formula; symmetry; case; method; remark; result; measured
MnGeO₃; Pbca; -; r2SCAN+U; -; Mn spin moment 4.21 μ_B; ordered moment 4.37 μB (orthopyroxene (enstatite type), for Mn, 1.1 K, first Mn sublattice, neutron diffraction)
Na; Im-3m; -; BLYP; -; "G (polycrystalline average) 2.34 GPa; polycrystalline Young's modulus E 6.35 GPa; Poisson's ratio (polycrystalline average) 0.355; elastic constant C11 8.0 GPa; elastic constant C12 7.0 GPa; elastic constant C13 7.0 GPa"; shear modulus 2.53 GPa (bcc, 298 K), Young's modulus 3.9 GPa (polycrystal, 295 K, nanoindentation), Poisson's ratio 0.32 (bcc, polycrystal, derived from measured elastic moduli), C11 7 GPa (bcc, single crystal, 298 K), C12 6.2 GPa (single crystal, 298 K, adiabatic)
LiSrAl3N4; P-1; -; r²SCAN; -; "cell parameter a 5.837 Å; lattice parameter c 9.913 Å; α 83.69 deg; β 76.84 deg; γ 79.61 deg"; -
red lead (Pb₃O₄); -; -; rVV10; -; enthalpy of formation -1.15 eV/atom; formation enthalpy -718.6 kJ/mol (298 K, Kubaschewski thermochemical tables)
calcite-type GaBO₃; -; -; BEEF-vdW; -; enthalpy of formation -2.09 eV/atom; -
rutile ZnF₂; -; -; SCAN; -; "cell parameter a 4.697 Å; lattice parameter c 3.115 Å"; a = 4.72, c = 3.14 Å (rutile)
lacunar spinel Nb₄GaS₈; -; -; HSE; -; calculated band-gap energy 0.00 eV; band gap 0.13 eV (cubic lacunar spinel, single crystal, 300 K, infrared reflectivity)
cubic Laves phase Al₂Gd; -; -; vdW-DF3-opt2; -; enthalpy of formation -0.55 eV/atom; -
barium dysprosium copper oxide BaDy₂CuO₅; Pnma; -; BLYP; -; "cell parameter a 12.367 Å; b lattice parameter 5.764 Å; lattice parameter c 7.380 Å"; a = 12.248, b = 5.66, c = 7.173 Å (diffraction, on the paper's own axes)
YAG (Al₅Y₃O₁₂); -; -; DFT-LDA; of the electrons alone, at long wavelengths; "optical index n 1.91; optical anisotropy Δn 0.000"; refractive index 1.833 (mean index)
copper manganese oxide CuMnO₂; C2/m; geometry optimized at the r²SCAN+U level; LC-ωPBE; -; calculated band-gap energy 7.07 eV; -
L12 Pt₃Er; -; -; OFR2; -; enthalpy of formation -1.11 eV/atom; formation enthalpy -370 kJ/mol (give or take 0.019, by direct synthesis calorimetry)
γ-Si3N4; Fd-3m; -; DFT-LDA; -; calculated minimum vertical gap between the valence and conduction bands 3.39 eV; band gap 5.05 eV (γ, spinel)
erbium bismuth tungsten oxide ErBiW₂O₉; Pnma; -; r2SCAN+D3; -; enthalpy of formation -2.54 eV/atom; -
thorium selenide Th₂Se₅; Pbcn; geometry optimized with r2SCAN; r2SCAN0; -; calculated minimum vertical gap between the valence and conduction bands 2.08 eV; -
cesium yttrium mercury selenide CsYHgSe₃; Cmcm; -; revTPSS; -; "cell parameter a 4.252 Å; b lattice parameter 16.203 Å; lattice parameter c 11.015 Å"; a = 4.223, b = 15.839, c = 10.997 Å (153 K, diffraction, on the paper's own axes)
Na₆Si₃OS₈; P2₁/c; geometry optimized with r2SCAN; HSE; -; calculated band-gap energy 4.60 eV; Na6Si3OS8 (monoclinic): band gap 3.57 eV
KV4O10; Cmcm; -; MS2; -; enthalpy of formation -2.42 eV/atom; -
thallium tantalum sulfide Tl₃TaS₄; I-43m; -; r2SCANh; -; enthalpy of formation -0.84 eV/atom; -
alpha-W₂LuKO₈; -; -; r2SCANh; -; "cell parameter a 10.608 Å; b lattice parameter 10.232 Å; lattice parameter c 7.475 Å; β 130.85 deg"; a = 10.576, b = 10.214, c = 7.487 Å (single crystal, single-crystal X-ray diffraction, on the paper's own axes)
Bi₄Si₃O₁₂; I-43d; -; r2SCAN+D3; -; bulk elastic modulus 71 GPa; -
fcc Pd; -; -; BLYP; -; Pd spin moment 0.34 μ_B; -
bismuth cadmium sulfide Bi₂CdS₄; C2/m; based on the r²SCAN-rVV10 crystal structure; G0W0 from r2SCAN; -; calculated band-gap energy 2.05 eV; -
anti-ReO3 Cu₃N; -; geometry optimized with r2SCAN; r2SCAN with independent particles and HSE06's gap, where absorption reaches 1 per μm; by direct transitions alone, 0.79 eV above the indirect gap; calculated optical gap E_opt 1.66 eV; optical gap 1.92 eV (anti-ReO3, UV-vis absorption)
chalcopyrite ZnSnAs2; I-42d; -; DFT-LDA; -; "G (polycrystalline average) 34.6 GPa; polycrystalline Young's modulus E 88.3 GPa; Poisson's ratio (polycrystalline average) 0.276; elastic constant C11 95.4 GPa; elastic constant C12 51.1 GPa; elastic constant C13 50.4 GPa"; Young's modulus 97.7 GPa
hexagonal Pd₂Ge; P-62m; -; RPBE; -; net magnetic moment μ 0.00 Bohr magnetons per atom; -
Ag2WO4; Pnn2; -; PBE+D3; -; ω_max(Γ) with LO-TO splitting 862 cm^-1; -
cubic SrGeO₃; -; -; r2SCAN0; -; calculated minimum vertical gap between the valence and conduction bands 4.30 eV; smallest direct gap 3.5 eV (cubic perovskite)
CsCuZrS3; Cmcm; -; vdW-DF-cx; -; calculated minimum vertical gap between the valence and conduction bands 0.62 eV; band gap 1.42 eV (diffuse reflectance)
Sc₂Cu₂Sr₃O₅S₂; I4/mmm; -; PBE0; -; "cell parameter a 4.066 Å; lattice parameter c 26.032 Å"; a = 4.076, c = 25.985 Å (diffraction)
antifluorite K₂O; Fm-3m; -; r2SCANh; -; enthalpy of formation -1.14 eV/atom; formation enthalpy -361 kJ/mol (298 K)
ScCu2; I4/mmm; -; AM05; -; enthalpy of formation -0.23 eV/atom; -